Calculated properties

PbHg2ZnTe4 in P-4m2 by HISS+SOC => atomic volume 35.6 Å^3/atom
PtSn in P213 by HISS => atomic volume 19.4 Å^3/atom [observed: PtSn (P63/mmc): volume = 19.91 Å³/atom (diffraction)]